With r²SCAN+rVV10, we obtain for TlTmTe$_2$ (thallium thulium telluride) (No. 166) a volume per atom of 33.4 Å³ per atom. Calculations on NbTiBaKO$_6$ (No. 6) with DFT (r2SCAN) yield a volume per atom of 13.0 Å³ per atom. Calculations on Na$_5$Ca$_2$N (sodium calcium nitride) (No. 166) with r²SCAN+rVV10 yield a volume per atom of 31.2 Å³ per atom. Calculations on HfSe (P4/nmm) with r²SCAN+D4 yield a volume per atom of 19.9 Å³ per atom. Calculations on Au$_5$InSi (gold indium silicide) (No. 123) with DFT (r2SCAN) yield a volume per atom of 18.1 Å³ per atom. With DFT (r2SCAN), we obtain for LiRuO$_3$ (lithium ruthenium oxide) (No. 161) a volume per atom of 9.6 Å³ per atom. Calculations on ordered Ge$_{0.5}$Si$_{0.5}$As (No. 186) with r²SCAN+rVV10 yield a volume per atom of 23.3 Å³ per atom. Calculations on NdTiTaO$_6$ (neodymium titanium tantalum oxide) (No. 5) with r²SCANh yield a volume per atom of 12.7 Å³ per atom. Calculations on Ta$_2$Zr$_3$Hf$_2$HgO$_{16}$ (No. 1) with DFT (r2SCAN) yield a volume per atom of 11.2 Å³ per atom. With DFT (r2SCAN), we obtain for PbCdF$_6$ (lead cadmium fluoride) (No. 148) a volume per atom of 15.6 Å³ per atom. Calculations on Mg$_3$CdZn$_2$Te$_6$ (magnesium cadmium zinc telluride) (No. 8) with r²SCAN+rVV10 yield a volume per atom of 31.8 Å³ per atom. Calculations on Mg$_6$BaSi$_2$As$_2$ (No. 139) with DFT (r2SCAN) yield a volume per atom of 23.4 Å³ per atom. Calculations on BiC$_2$H$_2$TeCl (No. 143) with rev-vdW-DF2 yield a volume per atom of 18.5 Å³ per atom. Calculations on Cu$_3$BO$_3$ (No. 167) with DFT (r2SCAN) yield a volume per atom of 11.7 Å³ per atom. Calculations on In$_2$Se$_3$ (indium selenide) (No. 8) with optB86b-vdW yield a volume per atom of 26.2 Å³ per atom. As measured, In2Se3 (R-3m) has a volume of 27.85 Å³/atom (diffraction). Calculations on SnAs$_2$ (tin arsenide) (No. 62) with DFT (r2SCAN) yield a volume per atom of 26.9 Å³ per atom.